Calculated properties

Crystal  Symmetry  Case  expt.  Functional  Volume [Å³ per atom]
IrRhPt10  I4/mmm  +3% biaxial strain in the (001) plane  -  PET-OMAD-S (machine-learned potential)  15.0
half-Heusler CdNaAs  -  -  CdNaAs (Pnma): volume = 22.71 Å³/atom (diffraction)  DFT-HSE06  23.4
SiC  No. 24  -  SiC (R3m): volume = 10.34 Å³/atom (diffraction)  DFT-r2SCAN  11.0
PbCd3Se2S2  C2  -  -  DFT-r2SCAN  28.9
Sn2Co2Ni  No. 156  -  -  OFR2  14.9
FeCaOTe  No. 11  -  -  DFT-PBEsol  19.3
Ba2SrY  Pmmm  -  -  DFT-PBEsol  45.8
Al5P4Sb  No. 8  -  -  r2SCAN+D3(BJ)  21.8